Simulation summary

With r2SCAN+rVV10, we obtain for the (001) face of potassium chloride KCl5 (P-1) a surface energy γ of 0.20 J/m2.
Calculations on BaZn4GeAs2 (P4/mmm) with r2SCAN yield a bulk elastic modulus of 59 GPa.
Calculations on Ti4WBi2 intermetallic (I4/mcm) with r2SCAN yield a formation energy of -0.15 eV/atom.
With r2SCAN, we obtain for ZrTiCo (Imma) a shear modulus of elasticity of 69 GPa and a Young's modulus of 175 GPa.
Calculations on the (11-24) face of Rb2In2As2O (P63/mmc) with r2SCAN+rVV10 yield a surface energy γ of 0.59 J/m2.
Calculations on A15 Nb3Ga (Pm-3n) with PBEsol yield a bulk elastic modulus of 180 GPa. Measurements on it find a bulk modulus of 198 GPa (powder).
With PET-OMAD, anharmonic (SCPH), static frequency at 300 K, on a structure that the potential relaxed and DFT didn't, we obtain for ordered Sr0.75Ca0.25S (Cmmm) (temperature: 300) a static frequency of the lowest-lying zone-centre optic mode at 300 K by SCPH with a machine-learning interatomic potential of 86 cm⁻¹.
Calculations on the lead zirconium oxide PbZrO4 (P2/c) with r2SCAN yield a calculated energy gap of 2.28 eV.